crystal; symmetry; case; method; remark; magnetic moment [μB/atom]; measured
Fe4STe3; No. 99; (001) in-plane biaxial strain of +1.5%; MGGAC; -; 1.3; -
Fe2PtPd3Ir2; No. 47; -; PBEsol; -; 1.0; -
MnAl2TiO6; No. 146; (0001) in-plane biaxial strain of -1%; PBEsol+SOC; not the ground state; 0.5; -
LaCuF6; No. 166; -; HSE06; -; 0.2; -
Mn6SiGeC2; I-42m; +3% biaxial strain in the (001) plane; HSE06; doubtful: it relaxed to a cell whose proportions differ from the given one's by over 8%; 2.4; -
Mn2CoIn; No. 216; -; SOGGA; doubtful; 0.5; saturation moment per atom 0.475 μB (polycrystal, 5 K, SQUID)
MnV2S2Se2; No. 12; ↑↑↓ spin order; HSE06; -; 0.3; -
trirutile Cr2TeO6; -; alternating spin-up and spin-down (100) planes; r2SCAN; -; 0.0; -
HfCr2TiN2; No. 6; under +0.75% shear between [100] and [010]; r2SCAN; -; 0.3; -
Cu3MnSe2S2; No. 35; -; PBEsol; -; 0.2; -
Fe3CoPdMn; No. 156; at 5 GPa; LDA; -; 2.1; -
HfCrAl6; No. 123; -; HSE06; -; 0.3; -
MoFeCo4Al2; R-3m; -; AM05; -; 0.9; -
MoPt3; Pm-3m; -; rev-vdW-DF2; -; 0.4; -
Co3Ni4Pt; P2/m; -; r2SCAN; -; 1.1; -
Pt5Ni; No. 65; -; BEEF-vdW; -; 0.3; -
NbCr4Al3; No. 123; -; rVV10; -; 1.1; -
Cr3FeS4; No. 121; -; HSE06; -; 1.8; -
uranium diantimonide (USb2); No. 129; -; WC; -; 0.0; -
Fe4Co2SiGe; No. 115; under +2.25% shear between [001] and [100]; r2SCAN; -; 1.4; -
Mn2Rh3Ge; P-3m1; at 3 GPa; r2SCAN; -; 1.5; -
Ni2AgCu5; No. 12; +2% axial strain in the [001] direction; r2SCAN; -; 0.1; -
MnGaAl; No. 131; -; BEEF-vdW; -; 0.5; -
Ca3GdNP2; No. 71; -; HSE06; -; 1.0; -